First-principles data

Q: What does DFT-PBEsol give for MgCdTe2 (P-4m2) (-1.6% uniaxial strain along [001])?
A: The volume is 34.3 Å³ per atom.

Task: estimate the MACE-MPA-0 (machine-learned potential) result for Sc₂O₃ (R3̄c, #167) (under an applied pressure of 4 GPa).
Answer: volume 11.7 Å³ per atom
As measured, Sc2O3 (Ia-3) at ambient pressure has a volume of 11.96 Å³/atom (diffraction).

Task: estimate the optB88-vdW result for NbP (I4₁md, #109) (uniaxial [001] strain of +1.5%).
Answer: volume 16.4 Å³ per atom

Q: What does DFT-PBE give for Dy9Nb4Ni (P63/mmc)?
A: The volume is 25.7 Å³ per atom.

Q: What does EAM (force field) give for Ta₄NiAl₁₁ (C222, #21) (remark: doubtful: it relaxed to a cell whose proportions differ from the given one's by over 8%)?
A: The volume is 17.5 Å³ per atom.

Task: estimate the DFT (r2SCAN) result for Nb₅N₆ (P6₃/mcm, #193) (ε_biax = -1% in the (112̄0) plane).
Answer: volume 11.0 Å³ per atom
In the lab, unstrained Nb5N6 (P63/mcm) shows a volume of 11.02 Å³/atom (diffraction).

Task: estimate the PET-OMat-S (machine-learned potential) result for VTaO4 (Cmmm) (-1.2% uniaxial strain along [001]).
Answer: volume 11.5 Å³ per atom

Q: What does WC give for BCT-ZnO?
A: The volume is 12.5 Å³ per atom.
Experiment gives ZnO (P63mc) a volume of 11.90 Å³/atom (298 K, diffraction).

Q: What does PET-OMAD-S (machine-learned potential) give for TaNb₂WC₂ (P3m1, #156) (P3m1 site ordering, fraction of unlike pairs = 40%)?
A: The volume is 13.3 Å³ per atom.

Q: What does DFT-PBEsol give for RuCoAl₂ (P4/mmm, #123) (uniaxial [110] strain of -1%)?
A: The volume is 12.3 Å³ per atom.

Task: estimate the rev-vdW-DF2 result for AgSbNCl (R3m, #160).
Answer: volume 18.6 Å³ per atom

Q: What does PBE+D3(BJ) give for GaNbS2Se2 (Pm)?
A: The volume is 21.5 Å³ per atom.

Task: estimate the DFT (LDA) result for MgZnSe2 (R-3m).
Answer: volume 19.1 Å³ per atom

Q: What does DFT-PBE give for Ba₂SrTi₃O₉ (P3̄m1, #164) (uniaxial [112̄0] strain of -2%)?
A: The volume is 12.7 Å³ per atom.

Q: What does DFT (LDA) give for MnTe (P63/mmc) (+1.2% biaxial strain in the (0001) plane)?
A: The volume is 17.6 Å³ per atom.
As measured, unstrained MnTe (Fm-3m) has a volume of 26.73 Å³/atom (diffraction).

Task: estimate the MACE-MPA-0 (machine-learned potential) result for Mn₃AlSi (Pm3̄m, #221) (under an applied pressure of 10 GPa).
Answer: volume 14.7 Å³ per atom

Q: What does GFN1-xTB (tight binding) give for Sn7Si (P3m1) (-1.5% biaxial strain in the (0001) plane)?
A: The volume is 32.1 Å³ per atom.

Task: estimate the DFT-PBE result for Fe₃Co₂Ni (P4/mmm, #123) (ε_biax = -3% in the (001) plane).
Answer: volume 11.5 Å³ per atom

Task: estimate the PET-OMat-S+D3(BJ) (machine-learned potential) result for ZnSe.
Answer: volume 22.7 Å³ per atom
In experiments on it, the volume is 22.55 Å³/atom (diffraction).

Task: estimate the DFT-PBEsol result for Zn₃PSb (Cmme, #67) (under an applied pressure of 16 GPa).
Answer: volume 16.7 Å³ per atom

Task: estimate the DFT-PBE result for Pb₂ZrSnO₆ (I4mm, #107).
Answer: volume 14.6 Å³ per atom

Q: What does rigid-ion Morse (force field) give for SiO2 (P3121) (+1.2% biaxial strain in the (0001) plane)?
A: The volume is 13.0 Å³ per atom.
When unstrained SiO2 (P3221) is measured, the volume is 12.54 Å³/atom (diffraction).

Task: estimate the DFT-PBEsol result for MnFeAl₂Sn₂ (P4̄m2, #115) (ε_biax = -2.4% in the (001) plane).
Answer: volume 16.0 Å³ per atom

Task: estimate the DFT-PBE result for Sr2ZrRuO6 (I4/m).
Answer: volume 13.3 Å³ per atom

Q: What does DFT-PBEsol give for W₃Ru (Pm3̄n, #223)?
A: The volume is 15.2 Å³ per atom.

Q: What does SevenNet-0 (machine-learned potential) give for Zr₂V (P6̄m2, #187)?
A: The volume is 20.2 Å³ per atom.

Q: What does DFT (LDA) give for chalcopyrite CuInSe₂ (I4̄2d, #122) (ε_biax = +2.4% in the (100) plane)?
A: The volume is 24.3 Å³ per atom.
In experiments on unstrained CuInSe2 (I-42d), the volume is 24.30 Å³/atom (293 K, diffraction).

Q: What does DFT-PBE give for ordered SrZr₀.₅Ti₀.₅O₃ (I4/m, #87) (under an applied pressure of 3 GPa)?
A: The volume is 13.1 Å³ per atom.

Task: estimate the DFT-PBE result for antifluorite Rb₂Se (ε_biax = +0.8% in the (110) plane).
Answer: volume 45.0 Å³ per atom
Experimentally, unstrained Rb2Se (Fm-3m) has a volume of 42.97 Å³/atom (diffraction).

Task: estimate the DFT-PBEsol result for NbMoN₂ (P6̄m2, #187) (ε_biax = -1% in the (0001) plane).
Answer: volume 10.0 Å³ per atom

Task: estimate the rev-vdW-DF2 result for rock-salt MgS (Fm-3m).
Answer: volume 17.5 Å³ per atom
When MgS (Fm-3m) is measured, the volume is 17.61 Å³/atom (diffraction).

Q: What does PET-MAD-S 1.6 (machine-learned potential) give for Ca₂N (R3̄m, #166)?
A: The volume is 23.9 Å³ per atom.
Experimentally, it has a volume of 24.02 Å³/atom (298 K, diffraction).